DFT results

r²SCAN gives TaGeAs (P3_212) a calculated energy band gap of 0.00 eV.
AM05 predicts that CsRbK2Br4 (P2/m) has a calculated E_g^dir of 4.351 eV.
r²SCAN gives Mg2Si2PSbAs2 (C2) (biaxial ε_∥ = +1.5%, (001) plane) (remark: doubtful) a low-frequency dielectric constant of 11.5.
PET-MAD-S 1.6 (machine-learned potential) gives cubic aluminum nitride (F-43m) a volume per atom of 10.4 Å³ per atom. In experiments on AlN (P63mc), the volume is 10.43 Å³/atom (diffraction).